DFT results

compound & functional & remark & static εr & experiment \\
\hline
zinc-blende CuBr & RPBE & - & 10.7 & static permittivity 8 (zincblende, at 3 MHz) \\
sanbornite (BaSi2O5) & PBEsol & - & 8.4 & static permittivity 6.7 (polycrystal, 92% dense, Hakki-Coleman resonator) \\
CdCl2-type NiCl2 & revPBE+D3 & D3 may have made this false & 6.9 & - \\
barite (BaSO4) & HSE06 & - & 14.0 & static permittivity 7.65 (barite, single crystal, principal axis 1) \\